Simulation summary

Task: estimate the HISS result for orthorhombic Ge$_{2}$Si$_{5}$C [Pmm2, no. 25] (remark: without LO-TO splitting).
Answer: highest zone-center phonon frequency 756 cm-1

Task: estimate the PET-MAD-S 1.6 (machine-learned potential) result for rhombohedral PbIn$_{2}$CaCl$_{6}$ [R3, no. 146] (remark: without LO-TO splitting).
Answer: highest zone-center phonon frequency 250 cm-1

Task: estimate the HSE06 result for tetragonal Pt$_{2}$MnSc [I4/mmm, no. 139] (keeping the TiMnPt$_{2}$ lattice) (remark: without LO-TO splitting).
Answer: highest zone-center phonon frequency 312 cm-1

Q: What does r2SCAN+D3(BJ) give for monoclinic PNO$_{2}$Br$_{6}$ [C2/m, no. 12] (remark: without LO-TO splitting)?
A: The highest zone-center phonon frequency is 2381 cm-1.

Task: estimate the MACE-MPA-0 (machine-learned potential) result for cubic Hf$_{3}$MgP$_{4}$ [Pm$\bar{3}$m, no. 221] (remark: without LO-TO splitting).
Answer: highest zone-center phonon frequency 320 cm-1

Task: estimate the PBEsol result for tetragonal CuRu$_{2}$NbMo$_{2}$ [P4mm, no. 99] (remark: without LO-TO splitting).
Answer: highest zone-center phonon frequency 226 cm-1

Q: What does PBEsol give for rhombohedral TlYS$_{2}$ [R$\bar{3}$m, no. 166] (keeping the YTlSe$_{2}$ lattice) (remark: without LO-TO splitting)?
A: The highest zone-center phonon frequency is 240 cm-1.

Task: estimate the vdW-DF-cx result for hexagonal MoTe$_{2}$ (+3.6% [11$\bar{2}$0]/[0001] shear strain) (remark: without LO-TO splitting).
Answer: highest zone-center phonon frequency 292 cm-1
In experiments on unstrained MoTe2 (P63/mmc), the highest zone-centre phonon is 290 cm⁻¹ (micro-Raman).

Task: estimate the MACE-MPA-0 (machine-learned potential) result for tetragonal Pb$_{4}$GeTe$_{5}$ [I4/mmm, no. 139] (remark: without LO-TO splitting).
Answer: highest zone-center phonon frequency 143 cm-1

Q: What does GFN1-xTB (tight binding) give for tetragonal Al$_{2}$GaIn$_{2}$P$_{5}$ [I$\bar{4}$m2, no. 119] (remark: without LO-TO splitting)?
A: The highest zone-center phonon frequency is 386 cm-1.

Task: estimate the HSE06 result for In2Al2PAs3 [P3m1] (+2.4% biaxial strain in the (10-10) plane, other dimensions held) (remark: without LO-TO splitting).
Answer: highest zone-center phonon frequency 403 cm-1

Q: What does MACE-MPA-0 (machine-learned potential) give for tetragonal Al$_{5}$CoLa [P4/mmm, no. 123] (under 1.5 GPa pressure) (remark: without LO-TO splitting)?
A: The highest zone-center phonon frequency is 373 cm-1.

Q: What does MACE-MPA-0 (machine-learned potential) give for CuMgO2 [#123] (remark: without LO-TO splitting)?
A: The highest zone-center phonon frequency is 684 cm-1.

Q: What does r²SCAN give for epsilon-TaN [P$\bar{6}$2m, no. 189] (+1.6% biaxial (0001) strain at constant perpendicular cell length) (remark: without LO-TO splitting)?
A: The highest zone-center phonon frequency is 649 cm-1.

Task: estimate the N12 result for rhombohedral ZnMgLi$_{2}$H$_{6}$ [R3, no. 146] (under 3 GPa pressure) (remark: without LO-TO splitting).
Answer: highest zone-center phonon frequency 1517 cm-1

Task: estimate the PBEsol result for monoclinic BiZnS$_{2}$I [C2/m, no. 12] (remark: without LO-TO splitting).
Answer: highest zone-center phonon frequency 297 cm-1